First-principles data

compound & symmetry & case & method & remark & result & experimental value \\
\hline
Cu$_2$In$_2$S$_3$Se & No. 5 & (001) plane strained biaxially by -1% & SevenNet-l3i5 (machine-learned potential) & - & V/N 22.4 Å^3/atom & - \\
Cd$_6$S$_3$Se$_2$Te & No. 8 & +0.8% [010] uniaxial strain & PBEsol & - & maximum distance from Te to its first-shell neighbors 2.789 Å; average transverse strain -0.289 % & - \\
HfMoO$_4$ & No. 4 & - & PBEsol & - & electronic DOS in a window of about ±0.4 eV centered on the Fermi energy 0.392 states/eV per atom & - \\
Pt$_2$NiCu$_3$ & No. 164 & - & EAM (force field) & without LO-TO splitting & highest Γ-point phonon frequency 262 cm⁻¹ & - \\
SrCaTi$_2$O$_6$ & No. 121 & (001) plane strained biaxially by +0.8% & MACE-MPA-0 (machine-learned potential) & - & strain energy per atom 1.386 meV/atom; mean biaxial stress (tension positive) 2.303 GPa & - \\
In2HfTaSi2 & P-3m1 & - & SevenNet-0 (machine-learned potential) & - & lowest zone-center optical phonon frequency (negative if imaginary) -51.02 cm⁻¹ & - \\
IrAg$_2$NiAl$_4$ & No. 25 & - & SevenNet-l3i5 (machine-learned potential) & without LO-TO splitting & highest Γ-point phonon frequency 339 cm⁻¹ & - \\
RuFe & No. 65 & - & PBE & - & electronic DOS in a window of about ±0.2 eV centered on the Fermi energy 1.278 states/eV per atom; Fermi velocity averaged over the Fermi surface 3.622 10⁵ m/s; spin polarization P close to the Fermi level 5.86 %; largest atomic spin magnetic moment 2.652 Bohr magnetons & - \\
RuFe$_2$Pd & No. 123 & -2.4% [100] uniaxial strain & PBEsol & doubtful & V/N 12.9 Å^3/atom & - \\
PbSnO2Se & I4mm & at 9 GPa & r2SCAN & - & electronic DOS in a window of about ±0.2 eV centered on the Fermi energy 0.279 states/eV per atom & - \\
WRuSi & No. 189 & - & PET-OMat-S (machine-learned potential) & without LO-TO splitting & highest Γ-point phonon frequency 429 cm⁻¹ & - \\
Zr$_2$HF & No. 115 & under 6 GPa & PBE & - & lattice parameter along the a axis 3.189 Å; mass per unit volume 6.080 g/cm3; mean nearest-neighbour distance 2.038 Å; Zr-site bond length averaged over the 2 nearest neighbours 1.975 Å & - \\
SnZn$_3$O$_4$ & No. 156 & - & PBE & doubtful: the gap is so narrow that the bands may be inverted & effective mass of electrons 0.20 m_e & - \\
δ-tungsten mononitride & - & +1.5% [11-20] uniaxial strain & PBE & - & electronic DOS in a window of about ±0.2 eV centered on the Fermi energy 0.519 states/eV per atom; Fermi velocity averaged over the Fermi surface 6.929 10⁵ m/s; strain energy per atom 3.562 meV/atom; uniaxial stress (tension positive) 7.428 GPa & - \\
antimony phosphide & - & 2D slab, biaxial strain ε$_∥$ = +1.5% & PBE & - & strain energy per atom 3.158 meV/atom; average in-plane stress σ$_{2D}$ (+ tensile, − compressive) 0.718 N/m & - \\
ordered SnS$_{0.5}$Se$_{1.5}$ & No. 164 & - & PBE+D3(BJ) & - & V/N 23.6 Å^3/atom & - \\
ordered PbSe$_{0.125}$Te$_{0.875}$ & No. 12 & +1.6% [010] uniaxial strain & PET-MAD-S 1.6 (machine-learned potential) & - & V/N 34.6 Å^3/atom & - \\
ordered W$_{0.25}$Mo$_{0.75}$O$_3$ & No. 6 & (001) plane strained biaxially by +4.5% & HSE06@PBE & - & computed smallest direct gap 4.359 eV & - \\
rutile hafnia & - & - & WC & - & V/N 12.4 Å^3/atom & HfO2 (P21/c): volume = 11.53 Å³/atom (diffraction) \\
InBN$_2$ & No. 12 & - & LDA & doubtful: the gap is so narrow that the bands may be inverted & effective mass of electrons 0.24 m_e & - \\
Pb2ZrSnO6 & Cm & +2.4% biaxial strain in the (001) plane, other dimensions held & SevenNet-0+D3(BJ) (machine-learned potential) & - & strain energy per atom 14.57 meV/atom; mean biaxial stress (tension positive) 6.238 GPa & - \\
Rb$_4$Si$_2$GeCS$_2$ & No. 8 & +2.4% strain along [100], no Poisson relaxation & PBE & - & effective mass of electrons 0.26 m_e & - \\
CoFe & No. 11 & - & MEAM (force field) & - & V/N 11.4 Å^3/atom & CoFe (Pm-3m): volume = 11.66 Å³/atom (diffraction) \\
beta-quartz silicon dioxide & - & (0001) plane strained biaxially by +1.6% & PET-MAD-S 1.6 (machine-learned potential) & - & strain energy per atom 3.108 meV/atom; mean biaxial stress (tension positive) 2.288 GPa & - \\